Simulation summary

crystal & theory & result & experiment \\
\hline
Cu2Sb-type diiron arsenide & PBE & unit-cell parameter a 3.670 Å; c-axis length 5.785 Å; crystallographic density D$_{x}$ 7.956 g cm⁻³; mean distance to the closest neighbouring atom 2.405 Å & a = 3.634, c = 5.985 Å (Cu2Sb type) \\
low quartz (silica) & r²SCAN & calculated smallest direct gap 6.896 eV & SiO2 (P42/mnm): optical gap 8.75 eV (single crystal, 290 K, optical absorption threshold) \\